Calculated properties

TaVC2 [P2/m, #10] by MACE-MPA-0 (machine-learned potential) => Hill shear modulus 182.9 GPa, isotropic Young's modulus in the Voigt–Reuss–Hill (VRH) scheme 457.1 GPa, Poisson's ratio from the Hill-averaged bulk and shear moduli 0.250, longitudinal sound velocity vl (polycrystalline) 7.257 km/s, aggregate shear-wave velocity VS 4.191 km/s, elastic Debye temperature θD 638.7 K
Al3W [I4/mmm, #139] by PBEsol => DOS near EF (about ±0.2 eV) 0.667 states/eV per atom, mean magnitude of the group velocity on the Fermi surface 3.898 10⁵ m/s
fluorite MgF2 [Fm-3m, #225], uniaxially strained by -3% along [110] by PET-OMAD-S (machine-learned potential) => volume 10.0 Å3/atom; vs observed: unstrained MgF2 (P42/mnm): volume 10.88 Å³/atom (diffraction)
Bi3SbSe3Te3 [Cm], +1% biaxial strain in the (001) plane by PBEsol => strain energy 0.922 meV/atom, mean in-plane stress σ∥ (positive = tensile) 0.528 GPa
TiSrO3 [Amm2, #38], uniaxially strained by +3% along [001] by PBEsol => volume 12.1 Å3/atom; vs observed: unstrained TiSrO3 (Pm-3m): volume 11.91 Å³/atom (diffraction)
GeSb2Se4, freestanding sheet by rev-vdW-DF2 (remark: doubtful) => ionization energy 5.82 eV
Sn5C4Ge [Imm2] by PET-OMat-S (machine-learned potential) => minimum optical phonon frequency ω_min at the Γ point (imaginary modes negative) 64.95 1/cm
Al4Cu3Pt [P4/mmm, #123], biaxially strained by +3% in the (001) plane, cell otherwise fixed by PBEsol (remark: doubtful) => strain energy 18.64 meV/atom
In [Fm-3m] by vdW-DF-C09 => calculated band gap Eg 0.00 eV; vs observed: In (I4/mmm): band gap 0 eV (a metal, no gap)
ScHF2 [P4/mmm, #123] by MS2 => volume 15.8 Å3/atom
MnK2PI [Ima2, #46], alternating spin-up and spin-down (110) planes by PBE => ρ 2.886 g/cm³, average nearest-neighbor distance 2.890 Å
W4S3Se5 [Pm, #6], strained +3.6% in shear between [010] and [001] by GFN1-xTB (tight binding) => orientationally averaged effective hole mass (harmonic average) 0.725 mₑ, strain energy 1.110 meV/atom, shear stress 0.521 GPa
TiHf3O8 [Immm, #71] by PBE (remark: doubtful) => electron band mass 1.41 mₑ
C, sheet, +1.6% biaxial strain in its plane by PBEsol => strain energy 17.00 meV/atom, average in-plane stress (tensile positive) 6.257 N/m
AgZr2 [I4/mmm] by PET-OMAD-S (machine-learned potential) => enthalpy of formation -0.12 eV per atom
HfSiN2O [Cm, #8], cell parameters taken from GeSiN2O by mBJ => calculated minimum direct energy gap 4.651 eV
Sn2CuAg [Pmma, #51] by SevenNet-l3i5 (machine-learned potential) => volume 21.6 Å3/atom
PbMg [Pmma, #51], (001) biaxial strain, ε = -1.5% by r2SCAN => volume 25.1 Å3/atom
SnPbCSe [P3m1, #156] by rev-vdW-DF2 => ρ 6.881 g/cm³, average nearest-neighbor distance 2.478 Å, unit-cell edge length a 3.703 Å, c-axis length 8.470 Å, ⟨dNN⟩ (Se site, 4-fold coordination) 2.833 Å
TiZrBa2O6 [Fm-3m, #225] by r2SCAN => unit-cell edge length a 8.196 Å, ρ 6.151 g/cm³, average nearest-neighbor distance 2.183 Å, shortest bond length from Zr to its first coordination sphere 2.108 Å, longest Zr bond length in the first coordination shell 2.108 Å
Ga3InO6 [Cm, #8], biaxially strained by +1% in the (010) plane, cell otherwise fixed by GFN1-xTB (tight binding) => strain energy 1.425 meV/atom, mean in-plane stress σ∥ (positive = tensile) 1.766 GPa
TaV5C4Si2 [P-3m1] by PBE => DOS near EF (about ±0.4 eV) 0.639 states/eV per atom
rock-salt CdTe [Fm-3m] by r2SCAN (remark: doubtful: it includes the strain energy of another functional's geometry) => enthalpy of formation -0.38 eV per atom; vs observed: CdTe (F-43m): formation enthalpy -92.5 kJ/mol (single crystal, 298 K)
alpha-SnSe [Pnma, #62], (100) biaxial strain, ε = -1.6% by LDA => strain energy 4.055 meV/atom, mean in-plane stress σ∥ (positive = tensile) -1.637 GPa